Simulation summary

According to HISS, LaNiO4 [P-1] (+2% uniaxial deformation along [001]) has a net spin moment of 0.17 μB per atom. According to r²SCAN, NiPt5Fe2 [I4/mmm] (-3.6% biaxial strain in the (001) plane) has a net spin moment of 1.19 μB per atom. According to PBE0, cubic MnZrF6 [Fm-3m] (under biaxial strain of +0.5% in the (001) plane) has a net spin moment of 0.62 μB per atom. At the PBEsol+SOC level, NaMnSb [P4/nmm] (remark: not the ground state) shows a net spin moment of 1.36 μB per atom. At the AM05+SOC level, Rh2Cu3 [R-3m] (on the lattice of Au2Cu3) shows a net spin moment of 0.37 μB per atom. At the LDA level, VPtS3Te [P3m1] shows a net spin moment of 0.17 μB per atom. At the HSE06 level, Fe4Ir [I4/m] (+2% uniaxial strain along [110]) shows a net spin moment of 2.61 μB per atom. At the LDA level, LaBiRuAlO6 [R3] shows a net spin moment of 0.10 μB per atom. At the HSE06 level, RbCoF6 [R-3m] shows a net spin moment of 0.25 μB per atom. At the WC level, D019 Fe3Sn shows a net spin moment of 1.73 μB per atom. Experimentally, it has a net moment of 1.7 μB/atom (at 2 K, by SQUID magnetometry, on a single crystal). At the M06-SX level, CoPtNi2N [P4/mmm] (remark: not the ground state; doubtful) shows a net spin moment of 0.25 μB per atom. At the PBEsol+SOC level, Co2Ni2Ga3Hg [Fmmm] shows a net spin moment of 0.20 μB per atom. At the rMS-RPBEl level, Gd3ScO [Pm-3m] (under biaxial strain of -2.4% in the (001) plane) (remark: not the ground state) shows a net spin moment of 4.44 μB per atom. At the GGA-PBEsol level, NaNiO2 [P21/c] (+1.5% shear strain between [100] and [010]) shows a net spin moment of 0.25 μB per atom. At the HSE06 level, MgYCo4 [F-43m] shows a net spin moment of 0.99 μB per atom. At the r²SCAN level, InNbCu4 [F-43m] (remark: doubtful) shows a net spin moment of 0.31 μB per atom. According to r²SCAN, NbCoPdSi2 [I-4m2] has a net spin moment of 0.24 μB per atom. According to r²SCAN, Ru3CoNi2 [Pmmm] (fixed Fe3CoNi2 cell) has a net spin moment of 0.37 μB per atom. At the r2SCAN+SOC level, TaMoS3Te [P3m1] (remark: doubtful: a missing or small moment may come from starting with too little spin, or none) shows a net spin moment of 0.00 μB per atom. At the HSE06 level, CrWCl5F [P1] (remark: not the ground state) shows a net spin moment of 0.00 μB per atom. According to PBEsol+U, MnTiF6 [Fm-3m] (+2% uniaxial deformation along [111]) has a net spin moment of 0.62 μB per atom. At the r2SCAN+SOC level, Na2LiMoF6 [Fm-3m] shows a net spin moment of 0.30 μB per atom. According to LDA, PbCr2O6 [P-31m] has a net spin moment of 0.23 μB per atom. At the HSE03 level, MgMnNi4Au2N2 [I4/mmm] (under biaxial strain of -1% in the (100) plane) (remark: not the ground state) shows a net spin moment of 0.56 μB per atom.